Crystal	Symmetry	System	Functional	Result	observed
monoclinic In3V3N8	Pm, No. 6	biaxially strained by +3.6% in the (001) plane, cell otherwise fixed	DFT-PBE	directional harmonic mean hole mass ⟨1/mh*⟩⁻¹ 1.712 mₑ; strain energy Es 30.63 meV/atom; mean in-plane stress (negative in compression) 8.651 GPa	-
hexagonal SnTiO2	P-6, No. 174	-	DFT-PBEsol	ΔEf -1.96 eV/atom	-
wurtzite ZnO	P63mc, No. 186	-	SevenNet-0 (machine-learned potential)	volume 12.4 Å³/atom	volume = 11.90 Å³/atom (298 K, diffraction)
monoclinic MgZrTa2O8	Cm, No. 8	+2% (001) biaxial strain	DFT-PBE	CBM effective mass 1.53 mₑ	-
rhombohedral CuAlC2O6	R-3, No. 148	-	DFT (LDA)	volume 8.6 Å³/atom	-
ZrSe2	-	two-dimensional (2D) nanosheet, uniaxial strain εxx = +1.2%, x ∥ shortest lattice vector	MACE-MPA-0 (machine-learned potential)	strain energy Es 1.111 meV/atom; in-plane uniaxial stress (+ tensile, − compressive) 0.693 N/m	-
orthorhombic Ta3VO10	Amm2, No. 38	-	HSEsol	computed energy band gap 3.36 eV	-
A-type Pr2O3	-	-	SevenNet-l3i5 (machine-learned potential)	volume 16.2 Å³/atom	Pr2O3 (P321): volume = 15.40 Å³/atom (diffraction)